Calculated properties

crystal	space group	system	theory	remark	result	observed
alpha-Co	-	+0.8% biaxial strain in the (0001) plane	DFT (PBE)	-	cell length a 2.511 Å; c-axis lattice parameter 4.014 Å; density 8.927 g/cc; ⟨dNN⟩ 2.476 Å; minimum first-shell distance around Co 2.476 Å; maximum first-shell bond length around cobalt 2.511 Å	unstrained Co (hcp, P63/mmc): a = 2.507, c = 4.07 Å (298 K, average of several determinations); unstrained Co (hexagonal, P63/mmc): density = 8.89 g/cm³ (293 K)
TaTi2C2Si	P-6m2, No. 187	+1.6% uniaxial strain along [11-20]	DFT-LDA	-	average volume per atom 11.9 Å^3/atom	-
Zn3STe2	P3m1, No. 156	-	PET-OMAD-S+D3(BJ) (machine-learned potential)	without LO-TO splitting	maximum zone-center phonon frequency (no LO-TO splitting) 314 cm-1	-
VPtS4	P2/m, No. 10	-	PBE+D3(BJ)	-	average DOS within approximately ±0.2 eV of the Fermi level 0.426 states/eV per atom; spin polarisation of the electronic states near the Fermi level 75.50 %; maximum site-projected spin moment 1.140 μ_B	-
CuFeC2O6	R-3, No. 148	-0.75% biaxial strain in the (0001) plane	B3LYP	-	maximum site-projected spin moment 3.948 μ_B	-
CsBe2BO3F2	R32, No. 155	-	DFT (r2SCAN)	without LO-TO splitting	maximum zone-center phonon frequency (no LO-TO splitting) 1298 cm-1	-
PtPdNi2Si4	Pm	-1.6% biaxial strain in the (001) plane	DFT (PBEsol)	-	cell length a 5.271 Å; unit-cell parameter b 3.381 Å; c-axis lattice parameter 5.897 Å; density 8.393 g/cc; ⟨dNN⟩ 2.332 Å; minimum first-shell distance around Ni 2.332 Å	-
TaCrN2	Imm2	-	DFT (PBE)	-	average volume per atom 9.7 Å^3/atom	-
ScYN2	P-6m2, No. 187	at 5 GPa	PW91+U	-	average volume per atom 15.0 Å^3/atom	-
FeCo7	P4/mmm	-	DFT (PBE)	-	cell length a 2.489 Å; c-axis lattice parameter 14.19 Å; density 8.851 g/cc; ⟨dNN⟩ 2.472 Å; minimum first-shell distance around Co 2.460 Å; maximum first-shell bond length around cobalt 2.552 Å	-
In2S3	R-3c	-	PET-OMat-S (machine-learned potential)	-	G_VRH 21.90 GPa; polycrystalline Young's modulus (Hill) 59.50 GPa; elastic stiffness constant C11 111.6 GPa; elastic stiffness constant C12 63.30 GPa; elastic stiffness constant C13 45.64 GPa; elastic stiffness constant C33 101.2 GPa	-
hcp Lu	-	at 6 GPa	DFT (PBEsol)	-	average volume per atom 25.0 Å^3/atom	Lu (P63/mmc) at ambient pressure: volume = 29.50 Å³/atom (diffraction)
InGaAl2Sb4	Pmm2	at 3 GPa	DFT (PBEsol)	-	average volume per atom 28.8 Å^3/atom	-
Li2AuSn	F-43m, No. 216	at 1.5 GPa	SCAN	-	average DOS within approximately ±0.2 eV of the Fermi level 0.231 states/eV per atom; ⟨vF⟩ 11.19 10⁵ m/s	-
ZrSi2O6	C222, No. 21	-	PBE0	-	theoretical Eg^dir 7.708 eV	-
ZnPbSe2	R-3m	-	PET-OMAD-S (machine-learned potential)	-	K0 62 GPa	-